DFT results

| Formula | Symmetry | Case | Theory | Remark | Result | experiment |
|---|---|---|---|---|---|---|
| SnSSe | P63mc | As substituting for Se, under +1.6% of biaxial strain in the (0001) plane (on the ordered crystal's own axes), 1 in 8 | PBE+D3(BJ) | doubtful | total spin moment per cell 0.087 μ_B; largest atomic spin magnetic moment 0.026 μ_B | - |
| (0001) alpha-Co surface | - | film thickness 6.0 Å | r2SCAN | - | work function φ 5.08 eV | work function 5.2 eV (single crystal, (0001) face, angle-resolved photoemission) |
| CdScInSe4 | P222 | - | LDA | doubtful | directionally averaged hole effective mass (harmonic mean) 1.011 mₑ | - |
| (11-20) Fe2SeTe surface | P-6m2, hexagonal | film thickness 6.0 Å | PBE | - | DOS within ~0.2 eV of E_F 0.863 states/eV per atom; spin polarization near E_F -19.27 %; largest atomic spin magnetic moment 2.414 μ_B | - |
| CoNiAl | P3m1 | (11-20) surface, 6.5 Å film | PBEsol | - | DOS within ~0.2 eV of E_F 1.107 states/eV per atom; spin polarization near E_F -39.54 %; largest atomic spin magnetic moment 1.474 μ_B | - |
| (010) FeCoB2 surface | Pmc21, orthorhombic | film thickness 3.9 Å | PBEsol | doubtful: it includes the strain energy of another functional's geometry | surface formation energy 3.59 J/m^2 | - |
| 3R-MoSSe | R3m | sheet, 3 layers | HSEsol | - | calculated energy gap 0.90 eV | MoSSe (P3m1): optical gap 1.68 eV (film, 1 layer, photoluminescence) |
| CuInPI | R3m, rhombohedral | - | LDA | - | calculated energy gap 0.51 eV | - |